Compound  Space group  System  experiment  Method  Result
tetragonal Ge1 Si1  I-4m2, tetragonal  -  -  DFT-PBEsol  near-Fermi-level density of states (DOS, window half-width ≈ 0.2 eV) 0.362 states/eV per atom; mean carrier speed at the Fermi energy 13.20 10⁵ m/s
cubic perovskite barium stannate  -  -0.5% [111] uniaxial strain  unstrained BaSnO3 (Pm-3m): a = 4.123 Å (powder X-ray diffraction), density 7.24 g/cm³  DFT-PBEsol  a-axis length 4.124 Å; mass density 7.196 g/cc; mean distance to the closest neighbouring atom 2.232 Å; shortest center-to-vertex distance in the Ba coordination polyhedron 2.910 Å; longest center-to-vertex distance in the Ba coordination polyhedron 2.922 Å; avg. transverse strain ε_T 0.120 %